Computed values

- hexagonal barium titanium sulfide in P63/mmc: SevenNet-0 (machine-learned potential) E_f -1.69 eV/atom
- BrNbSb in P3m1: DFT (LDA) atomic volume 22.7 A^3/atom
- AlCoF6Na in P321: PBE+U net magnetic moment μ 0.33 μB/atom
- ordered BaZr0.5Ti0.5O3 in Amm2, +1% uniaxial strain along [100]: GLLB-SC (remark: doubtful) reciprocal of the direction-averaged inverse hole effective mass 1.528 m0
- IrNi7Si8 in Cm, +2% biaxial strain in the (001) plane: DFT-PBEsol DOS near EF (about ±0.4 eV) 0.266 states/eV per atom, ΔE vs. the undeformed cell 9.095 meV per atom, ⟨σ∥⟩ (tension positive) 5.745 GPa
- PbSb2Te4 in R-3m: rev-vdW-DF2 E_f -0.20 eV/atom
- MoSSe, two-dimensional structure: DFT-PBE E_f -0.78 eV/atom
- BIn2N3 in P63mc: DFT-PBE atomic volume 12.7 A^3/atom
- ordered Sc0.25Ga0.25Al0.5N in P-42m: GW (G₀W₀@PBE) calculated energy band gap 4.20 eV
- Cu3GaIn2Se6 in P-4m2, +0.5% biaxial strain in the (001) plane: revPBE+D3(BJ) ΔE vs. the undeformed cell 0.202 meV per atom, ⟨σ∥⟩ (tension positive) 0.294 GPa
- Br2ClCsSc in P4/mmm, +0.75% biaxial strain in the (110) plane: DFT-PBE calculated energy band gap 0.00 eV
- ordered In0.5Al0.5YN2 in P-4m2: MACE-MPA-0 (machine-learned potential) C44 40.64 GPa, Poisson's ratio (Hill) 0.316, longitudinal wave velocity of the polycrystalline aggregate 6.167 km/s, speed of sound (shear waves, polycrystal) 3.200 km/s, Debye characteristic temperature from elastic data 432.2 K
- GaAl2N3 in P3m1, +3% uniaxial strain along [0001]: DFT-PBEsol a-axis length 3.110 Å, c lattice constant 7.880 Å, ρ_calc 4.168 g cm⁻³, average distance from each atom to its closest neighbor 1.917 Å, smallest first-neighbour distance of aluminum 1.908 Å, longest Al–X distance (X = first-shell neighbor) 1.933 Å
- As3Cr2Hg4I3 in Pm, spins ferromagnetic: DFT (LDA) atomic volume 29.0 A^3/atom
- As2S2Te in I41md: r2SCAN+D3(BJ) atomic volume 27.6 A^3/atom
- ordered Ta0.4Nb0.6C in R-3m, -0.5% biaxial strain in the (0001) plane: DFT-PBE atomic volume 11.2 A^3/atom
- ordered HfGe0.5Si0.5O4 in I-4, -1.5% biaxial strain in the (110) plane: DFT-PBE atomic volume 10.0 A^3/atom
- GeSiO4 in I-4, +2.4% biaxial strain in the (110) plane, other dimensions held: DFT-r2SCAN (remark: doubtful) reciprocal of the direction-averaged inverse hole effective mass 5.294 m0
- ordered Hg0.5Zn0.5S0.875Se0.125 in P3m1, -3% uniaxial strain along [0001]: Stillinger-Weber (force field) ΔE vs. the undeformed cell 5.905 meV per atom, applied uniaxial stress (σ > 0 for tension) -2.642 GPa
- L12 Rh3Ti: DFT-PBEsol (remark: doubtful) ⟨vF⟩ 4.147 10⁵ m/s
- BN in P-6m2: GW (G₀W₀@LDA) calculated energy band gap 5.84 eV; vs observed: optical gap 6.04 eV (deep-UV cryogenic micro-photoluminescence of the exciton)
- Bi2CrO5 in Cmc21: PBE+U a-axis length 15.74 Å, b 5.630 Å, c lattice constant 5.506 Å
- C-type scandium oxide: DFT-PBE (remark: doubtful) reciprocal of the direction-averaged inverse hole effective mass 1.655 m0
- ordered SnS1.5Te0.5 in C2, at 1.5 GPa: DFT-PBEsol atomic volume 27.3 A^3/atom
- ordered Na0.5Li2.5P in P3m1: PET-OMat-S+D3(BJ) (machine-learned potential) C44 26.22 GPa, Poisson's ratio (Hill) 0.182, longitudinal wave velocity of the polycrystalline aggregate 7.197 km/s, speed of sound (shear waves, polycrystal) 4.486 km/s, Debye characteristic temperature from elastic data 597.7 K
- C2SiTi in P3m1, -1% biaxial strain in the (0001) plane: PET-OMat-S (machine-learned potential) atomic volume 11.8 A^3/atom
- antiperovskite CCo3Mg in Pm-3m: DFT-PBE (remark: doubtful) DOS near EF (about ±0.2 eV) 0.640 states/eV per atom, spin polarization around the Fermi energy -56.63 %
- Mo2ReS8Ti in P3m1: DFT-PBEsol net magnetic moment μ 0.03 μB/atom
- cubic strontium zirconate: DFT-PBEsol atomic volume 14.0 A^3/atom; vs observed: SrZrO3 (Pnma): volume 13.79 Å³/atom (diffraction)
- ordered SrZr0.5Hf0.5O3 in P4/mmm: DFT-PBE calculated Eg^dir 3.561 eV
- GeSi5 in C2/m, -2% uniaxial strain along [010]: DFT-PBEsol atomic volume 20.3 A^3/atom
- GeIn2O7Si in Cm, -1% biaxial strain in the (001) plane: DFT-PBEsol electron band mass 0.30 m0